Crystal, Symmetry, Case, Functional, Volume [Å³/atom], experiment
SrCuZn2In, Imm2, -, HSEsol, 20.9, -
InB3Sb4, "P-4m2, No. 115", -, DFT (r2SCAN), 21.7, -
Cs2TeBr4I2, I4/mmm, -, DFT (r2SCAN), 41.0, -
sinoite (Si2N2O), -, (001)-plane biaxial strain: +4.5%, PET-OMAD-S (machine-learned potential), 12.9, unstrained Si2N2O (Cmc21): volume = 11.76 Å³/atom (diffraction)
TaVPt2, "Fmmm, No. 69", -, PET-OMat-S (machine-learned potential), 15.4, -
La3In2, "Immm, No. 71", (010)-plane biaxial strain: -3.6%, HSEsol+SOC, 29.6, -
Cu2ZnIn2Se5, "Cm, No. 8", -, DFT-PBEsol, 23.7, -
Rb2CdF2Cl2, "I4/mmm, No. 139", P = 3 GPa, AM05, 22.1, -
AuSb, "P63/mmc, No. 194", -, LAK, 25.5, -
BaMg2ZnGa, "I4mm, No. 107", -, DFT-PBEsol, 25.1, -
Ag4SiGeTe6, "Cm, No. 8", -, DFT (r2SCAN), 31.0, -
KNaCa2Cl2Br4, Amm2, -, DFT (LDA), 27.0, -
Ge3Si2C, "P3m1, No. 156", -, SG4, 17.9, -
Ga2S3, "Cmc21, No. 36", -, vdW-DF3-opt1, 19.9, "Ga2S3 (Cc): volume = 21.34 Å³/atom (294 K, diffraction)"
Zn2SnGeN4, "I-4, No. 82", -, PET-MAD-S 1.6 (machine-learned potential), 12.4, -
Ca2Mg2AgAu3Zn2, "C2, No. 5", -, DFT-PBEsol, 20.6, -